Task: estimate the hybrid DFT (HSE06) result for CuPO3 (space group #82).
Answer: mean atomic volume 22.7 Å³/atom

Task: estimate the r2SCAN+rVV10 result for KNaTl2Te4 (space group #124).
Answer: mean atomic volume 32.6 Å³/atom

Task: estimate the DFT (r2SCAN) result for Ca9Pd6H2 (space group #148).
Answer: mean atomic volume 22.6 Å³/atom

Q: What does DFT (r2SCAN) give for Y5Cu4Sb3 (space group #164)?
A: The mean atomic volume is 24.0 Å³/atom.

Task: estimate the hybrid DFT (HSE06) result for Bi12Ga11BO48 (space group #35) (no spin).
Answer: mean atomic volume 11.5 Å³/atom

Q: What does r2SCAN+rVV10 give for HgTiNbAsS2 (space group #160)?
A: The mean atomic volume is 20.2 Å³/atom.

Task: estimate the DFT (PBEsol) result for FeB-type YPt (space group #62).
Answer: mean atomic volume 21.4 Å³/atom

Q: What does DFT (r2SCAN) give for K2LiAgP2O7 (space group C2221)?
A: The mean atomic volume is 13.6 Å³/atom.

Q: What does revTPSS give for TiTaN2 (space group #166)?
A: The mean atomic volume is 10.0 Å³/atom.

Task: estimate the hybrid DFT (HSE06) result for CuZn2AlSe4 (space group #121).
Answer: mean atomic volume 22.5 Å³/atom

Q: What does r2SCAN+rVV10 give for RbCuSe (space group #62)?
A: The mean atomic volume is 28.7 Å³/atom.

Task: estimate the r2SCAN+rVV10 result for Co2SbAs (space group P-6m2).
Answer: mean atomic volume 14.9 Å³/atom

Q: What does r2SCAN+rVV10 give for TcIn14Al16SnSb32 (space group #111)?
A: The mean atomic volume is 31.6 Å³/atom.

Task: estimate the hybrid DFT (HSE06) result for Ho2V2O7 (space group #227).
Answer: mean atomic volume 11.2 Å³/atom

Q: What does r2SCAN+rVV10 give for Ni12In6TaTe12 (space group #4)?
A: The mean atomic volume is 20.7 Å³/atom.

Q: What does r2SCAN+rVV10 give for CsWMoO6F (space group #1)?
A: The mean atomic volume is 15.8 Å³/atom.

Task: estimate the hybrid DFT (HSE06) result for Sc2GeO5 (space group #58).
Answer: mean atomic volume 14.3 Å³/atom
Experimentally, Sc2GeO5 (C2/c) has a volume of 12.69 Å³/atom (diffraction).

Task: estimate the DFT (r2SCAN) result for SnGe2O6 (space group #15).
Answer: mean atomic volume 13.3 Å³/atom

Task: estimate the DFT (r2SCAN) result for Al4Mo5ReN12 (space group #38).
Answer: mean atomic volume 9.7 Å³/atom

Q: What does r2SCAN+rVV10 give for Si4B2O11 (space group #2)?
A: The mean atomic volume is 15.0 Å³/atom.

Task: estimate the DFT (r2SCAN) result for Ca2Ir3Ge5 (space group #72).
Answer: mean atomic volume 18.1 Å³/atom

Q: What does DFT (r2SCAN) give for Ba4ZnO5 (space group #44)?
A: The mean atomic volume is 19.1 Å³/atom.

Task: estimate the r2SCAN+rVV10 result for La4Ir9B2 (space group #164).
Answer: mean atomic volume 16.9 Å³/atom

Task: estimate the DFT (r2SCAN) result for FeNiP6 (space group #12).
Answer: mean atomic volume 14.4 Å³/atom

Q: What does DFT (r2SCAN) give for phosphorus trioxide (P2O3) (space group #14)?
A: The mean atomic volume is 15.6 Å³/atom.
When P2O3 (P21/m) is measured, the volume is 16.60 Å³/atom (diffraction).

Task: estimate the hybrid DFT (HSE06) result for CdNi2O4 (space group #141).
Answer: mean atomic volume 10.9 Å³/atom

Q: What does r2SCAN+rVV10 give for Li2HgSiSe4 (space group #4)?
A: The mean atomic volume is 24.0 Å³/atom.

Task: estimate the DFT (r2SCAN) result for La5CoS4 (space group I4/m).
Answer: mean atomic volume 26.1 Å³/atom

Task: estimate the DFT (r2SCAN) result for AlTi4N4 (space group #194).
Answer: mean atomic volume 10.1 Å³/atom

Q: What does r2SCAN+U give for Ba16Y7CuMo8O48 (space group #107)?
A: The mean atomic volume is 14.8 Å³/atom.

Q: What does DFT (r2SCAN) give for Ni2ZnGe3 (space group #224)?
A: The mean atomic volume is 14.8 Å³/atom.

Q: What does DFT (r2SCAN) give for Chevrel-phase DyMo6Se8?
A: The mean atomic volume is 20.5 Å³/atom.